DFT results

Formula	Space group	Case	lab value	Method	Result
InTe	R3m	-1.5% biaxial strain in the (0001) plane	unstrained InTe (tetragonal TlSe-type, I4/mcm): band gap 0.4 eV (77 K, scanning tunnelling spectroscopy)	HSE06+D3(BJ)	calculated Eg^dir 1.303 eV; energy relative to the unstrained structure 3.349 meV per atom; avg. in-plane stress (+ = tension) -1.085 GPa
K2SbBr5	C2	-	-	optB88-vdW	calculated Eg^dir 1.827 eV
Li1 N1 S1 Sr2	P4/mmm, no. 123	-	-	rMGGAC	calculated Eg^dir 1.036 eV
Sn5S2Se2Te	R3m	-	-	HSE06	calculated Eg^dir 0.340 eV; reciprocal of the direction-averaged inverse hole effective mass 0.199 m_0